Compound  Symmetry  System  Functional  Remark  Result  expt.
CoSn2  I4/mcm, no. 140  +2.4% [100] uniaxial strain  TM  -  cell volume per atom 17.8 Å³ per atom  unstrained CoSn2 (I4/mcm): volume 18.42 Å³/atom (diffraction)
KAu2P2  I4/mmm, no. 139  with the lattice vectors of KRh2P2  BEEF-vdW  -  DOS within ~0.2 eV of E_F 0.602 states/eV per atom  -
SnSi5C6  P31m, no. 157  -  GW (G₀W₀@r2SCAN)  -  computed smallest direct gap 3.260 eV  -
YInS3  Cmc21, no. 36  -  r2SCAN+D3(BJ)  -  formation energy from the elements -1.64 eV/atom  -
Mg2ScSn  P4/mmm, no. 123  -  r2SCAN  without LO-TO splitting  ω_max(Γ) 274 cm-1  -
ZrCl3Br  Pmn21  -  MACE-MPA-0+D3(BJ) (machine-learned potential)  -  wavenumber of the lowest-lying optical phonon at the Brillouin zone centre (negative if imaginary) 22.80 cm-1  -
Cr3Si-type Mo3Sn  -  -  r2SCAN  -  lattice parameter along the a axis 5.094 angstrom; calculated density 10.22 g cm⁻³; mean NN distance 2.622 angstrom  a = 5.09 Å (A15)
Pb3Si  Pmma  -  HSE06  -  elastic-constant Debye temperature T_D 142.3 K  -
Cs2SnCl2I2  I4/mmm, no. 139  (100) biaxial strain, ε = -0.8%  LDA  -  ΔE vs. the undeformed cell 0.731 meV/atom; mean in-plane normal stress in the tension-positive convention -0.388 GPa  -
Sr2Sb2O2S3  C2/m  -2.4% biaxial strain in the (001) plane  r2SCAN  -  cell volume per atom 21.3 Å³ per atom  -
Pd5Hf  Cmmm  -  PBEsol  -  computed band-gap energy 0.00 eV  -
MoSn3S6Se2  C2/m, no. 12  -  PBEsol  -  bulk modulus K 35 GPa  -
LaTiTaO6  P-31c  +1% biaxial strain in the (0001) plane, other dimensions held  PBEsol  without LO-TO splitting  ω_max(Γ) 729 cm-1  -
CsLiSnBr4Cl2  C2  -1% biaxial strain in the (001) plane  PET-MAD-S 1.6 (machine-learned potential)  -  ΔE vs. the undeformed cell 0.569 meV/atom; mean in-plane normal stress in the tension-positive convention -0.261 GPa  -
LuBiO2  R-3m  -  WC  -  computed band-gap energy 0.00 eV  -
BaRh2GaAs  I4mm, no. 107  (100) biaxial strain, ε = -1%  optB88-vdW  -  cell volume per atom 21.6 Å³ per atom  -
Mg4RhPd2Au  R-3m, no. 166  -1% [0001] uniaxial strain  PBEsol  -  DOS within ~0.2 eV of E_F 0.422 states/eV per atom; ΔE vs. the undeformed cell 0.857 meV/atom; tension-positive uniaxial stress -1.783 GPa  -
YTiRuAg  P4mm, no. 99  -  LDA  -  formation energy from the elements -0.34 eV/atom  -
Ca2In2S5  P-3m1, no. 164  (0001) biaxial strain, ε = +0.8%  PET-MAD-S 1.6+D3(BJ) (machine-learned potential)  -  wavenumber of the lowest-lying optical phonon at the Brillouin zone centre (negative if imaginary) 31.12 cm-1  -
rhombohedral As  -  -2% [11-20] uniaxial strain  r2SCAN+D3(BJ)  -  DOS within ~0.2 eV of E_F 0.092 states/eV per atom; ΔE vs. the undeformed cell 2.467 meV/atom; tension-positive uniaxial stress -1.763 GPa  -
CaMgSF2  P4mm, no. 99  -  PET-MAD-S 1.6 (machine-learned potential)  -  G_H 30.43 GPa; polycrystalline Young's modulus (Hill) 79.99 GPa; elastic stiffness c11 148.3 GPa; elastic stiffness c12 36.43 GPa; elastic stiffness c13 59.17 GPa; elastic stiffness c33 71.91 GPa  -
ScGaAlN3  Imm2, no. 44  (001) biaxial strain, ε = -3%  MACE-MPA-0 (machine-learned potential)  -  ΔE vs. the undeformed cell 27.54 meV/atom; mean in-plane normal stress in the tension-positive convention -15.20 GPa  -
MoAl2  Cmmm, no. 65  -  r2SCAN-L  -  DOS within ~0.2 eV of E_F 0.705 states/eV per atom  -
In4Ge2TeS  I-4  -  HISS+SOC  -  directional harmonic mean hole mass ⟨1/m_h*⟩⁻¹ 0.121 m₀; E_mix (ref. In2GeTe and In2GeS, both I-42d) 18.57 meV/atom  -